RbNiCl3 (P63/mmc): calculated and measured properties

C33. Measurements give 54.2 GPa (at room temperature, by Brillouin scattering). Calculations give 48.5 GPa with PET-OMat-S (machine-learned potential), 49.76 GPa with GGA-PBE, 66.17 GPa with r2SCAN+rVV10 and 60.9 GPa with r2SCAN+U.

C11. In the lab it is 37.1 GPa (295 K, Brillouin scattering). Calculations give 45.53 GPa with r2SCAN+rVV10, 36.7 GPa with r2SCAN+U, 27.13 GPa with GGA-PBE and 29.31 GPa with PET-OMat-S (machine-learned potential).

Curie-Weiss temperature. Experiment gives -101 K. Calculations give -31 K with r2SCAN+U+rVV10 fit to orders and -21 K with r2SCAN+U.